Simulation summary

Mg2PSe (Cm) by HSE → theoretical minimum vertical gap between the valence and conduction bands 1.89 eV, theoretical Eg (with SOC) 1.87 eV
boron monophosphide (BP) (R-3m) by HSE → theoretical minimum vertical gap between the valence and conduction bands 3.32 eV, theoretical Eg (with SOC) 1.48 eV; vs observed: BP (F-43m): smallest direct gap 4.25 eV (film, photo- and electroreflectance), band gap 2.0 eV (300 K)
LiSr2Fe2N3 (C2/c) by HSE → theoretical minimum vertical gap between the valence and conduction bands 1.64 eV
RbK2MgCl5 (Immm) by HSE → theoretical minimum vertical gap between the valence and conduction bands 6.14 eV, theoretical Eg (with SOC) 6.11 eV
CaBePH (P3m1) by r²SCAN → theoretical minimum vertical gap between the valence and conduction bands 2.53 eV
Ag4TeO5 (I4/m) by HSE → theoretical minimum vertical gap between the valence and conduction bands 1.01 eV, theoretical Eg (with SOC) 0.86 eV, theoretical Eg^dir (with SOC) 0.99 eV
C8H12B2N4O5 (P2_12_12) by r2SCAN+rVV10 → theoretical minimum vertical gap between the valence and conduction bands 3.68 eV
Ca4Ru6O19 (I23) by HSE → theoretical minimum vertical gap between the valence and conduction bands 1.78 eV
C11H10CrO3 (P21/m) by HSE → theoretical minimum vertical gap between the valence and conduction bands 4.08 eV, theoretical Eg (with SOC) 4.08 eV
half-Heusler NbRuSb by GW (G₀W₀@r2SCAN) → theoretical minimum vertical gap between the valence and conduction bands 1.76 eV, spectral weight of the quasiparticle peak at the VBM 0.75, quasiparticle residue at the bottom of the conduction band 0.75, theoretical Eg^dir (with SOC) 1.67 eV
Ag2PdPt3S8 (P2/m) by HSE → theoretical minimum vertical gap between the valence and conduction bands 1.05 eV, theoretical Eg (with SOC) 0.76 eV, theoretical Eg^dir (with SOC) 0.99 eV
NH4VBP2O8(OH) (P2_1/c) by HSE → theoretical minimum vertical gap between the valence and conduction bands 3.43 eV
TbHoNCl3 (C2/m) by HSE (remark: 4f levels left out) → theoretical minimum vertical gap between the valence and conduction bands 3.80 eV
GdDyS2Cl2 (Pmm2) by HSE (remark: 4f levels left out) → theoretical minimum vertical gap between the valence and conduction bands 3.79 eV
LiCa2CuN2 (P4_2/mnm) by HSE → theoretical minimum vertical gap between the valence and conduction bands 2.12 eV, theoretical Eg (with SOC) 2.09 eV
(C6H8N4)Cl2 (C2/m) by HSE → theoretical minimum vertical gap between the valence and conduction bands 3.71 eV, theoretical Eg (with SOC) 3.64 eV